Computed values

| crystal | space group | system | lab value | functional | remark | result |
|---|---|---|---|---|---|---|
| ZrS2O6 | Pa-3 | - | - | MACE-MPA-0 (machine-learned potential) | - | E_form -2.03 eV atom⁻¹ |
| Zn5S3SeTe | Imm2 | -1% biaxial strain in the (001) plane | - | PBEsol | - | me* 0.13 m0 |
| Na3LiFe4Se8 | P1 | - | - | HSE06 | - | calculated minimum direct band gap 2.198 eV; largest on-site spin moment 3.716 Bohr magnetons |
| Ag2CuSn | Pmm2 | - | - | PBEsol | - | a-axis length 4.617 Å; length of lattice vector b 5.849 Å; unit-cell edge length c 4.981 Å; volumetric mass density 9.826 g/cm³; average nearest-neighbor distance ⟨dNN⟩ 2.820 Å; shortest Cu–neighbor distance in the first coordination shell 2.822 Å |
| Ga2TeSe | R3m | (0001) in-plane biaxial strain of -3.6%, no out-of-plane cell relaxation | - | PET-OMAD-S+D3(BJ) (machine-learned potential) | - | strain energy 24.36 meV/atom; mean in-plane normal stress in the tension-positive convention -4.665 GPa |
| Sr3Ti2MnO9 | P63/mmc | - | - | PBE+U | - | a-axis length 5.581 Å; unit-cell edge length c 13.72 Å |
| TaCoAl | Cmmm | at 3 gigapascals | - | PBEsol | - | first-shell Al bond distance (max.) 2.736 Å; relative volume variation -1.528 % |
| Pb3HgS3Se | Pm | - | - | PBEsol | doubtful: the gap is so narrow that the bands may be inverted | harmonic average of the effective mass of holes over crystal directions 0.297 m0 |
| YScGa2O6 | P-3m1 | (10-10) biaxial strain, ε = +3% | - | PBEsol | - | me* 0.34 m0 |
| GaAl5As6 | Pmm2 | +2% uniaxial strain along [010] | - | PBE0@PBE | - | calculated band-gap energy 2.55 eV |
| Ga4Al4N7As | Cm | - | - | PBEsol | - | DOS near EF (about ±0.4 eV) 0.043 states/eV per atom |
| Na3In2Cl5 | C2/m | - | - | PET-OMat-S (machine-learned potential) | - | E_form -1.54 eV atom⁻¹ |
| NaSi | C2/c | (001) biaxial strain, ε = +1.6% | NaSi (C2/c): a = 12.154, b = 6.545, c = 11.132 Å (293 K, X-ray diffraction, on the paper's own axes) | PBEsol | - | a-axis length 12.07 Å; length of lattice vector b 6.487 Å; unit-cell edge length c 10.89 Å; volumetric mass density 1.810 g/cm³; average nearest-neighbor distance ⟨dNN⟩ 2.656 Å; shortest Si–neighbor distance in the first coordination shell 2.390 Å |
| AlCu | R-3m | +1.2% uniaxial strain along [0001] | - | PBEsol | - | ⟨ε⊥⟩ -0.314 % |
| K2ZrO3 | Pnma | +6.75% shear, axes [001] and [010] | - | r²SCAN | - | average nearest-neighbor distance ⟨dNN⟩ 2.218 Å; shortest O–neighbor distance in the first coordination shell 1.910 Å; first-shell O bond distance (max.) 2.114 Å |
| W3MoS6Se2 | Imm2 | (010) in-plane biaxial strain of +2%, no out-of-plane cell relaxation | - | LDA | - | me* 0.51 m0 |
| zinc blende SiC | - | (001) biaxial strain, ε = +1% | unstrained SiC (3C (zinc blende), F-43m): highest zone-centre phonon = 797.5 cm⁻¹ (292 K, FTIR reflectance) | PBEsol+D3 | without LO-TO splitting | highest-frequency Γ mode without LO–TO splitting 803 cm⁻¹ |
| CsTiBr3 | P63/mmc | - | - | HSEsol | - | magnetic moment per atom 0.20 μ_B/atom |
| wurtzite AlAs | P63mc | - | AlAs (F-43m): band gap = 2.16 eV (approximate) | PBE | doubtful: the k-points may have missed a band edge, or a crossing of bands | calculated band-gap energy 1.68 eV |
| Ge2As2Te5 | P-3m1 | uniaxial strain ε = +1% along [11-20] | - | LDA | - | strain energy 0.582 meV/atom; uniaxial stress σ (positive in tension) 0.800 GPa |
| MoAg | P4/mmm | -1.2% biaxial strain in the (001) plane | - | PBEsol | - | a-axis length 2.610 Å; unit-cell edge length c 4.550 Å; volumetric mass density 10.92 g/cm³; average nearest-neighbor distance ⟨dNN⟩ 2.610 Å; shortest Mo–neighbor distance in the first coordination shell 2.610 Å; first-shell Mo bond distance (max.) 2.930 Å |
| Sn2SeTe | Amm2 | (001) biaxial strain, ε = +1.5% | - | rev-vdW-DF2 | - | a-axis length 4.512 Å; length of lattice vector b 4.459 Å; unit-cell edge length c 12.06 Å; volumetric mass density 6.075 g/cm³; average nearest-neighbor distance ⟨dNN⟩ 2.828 Å; shortest Te–neighbor distance in the first coordination shell 2.939 Å |
| MgZnPI | P3m1 | - | - | PBE | without LO-TO splitting | highest-frequency Γ mode without LO–TO splitting 375 cm⁻¹ |
| Fe3Co2Mn | P-3m1 | - | - | LDA | - | DOS near EF (about ±0.2 eV) 1.507 states/eV per atom; spin polarization near the Fermi level -3.35 %; largest on-site spin moment 2.253 Bohr magnetons |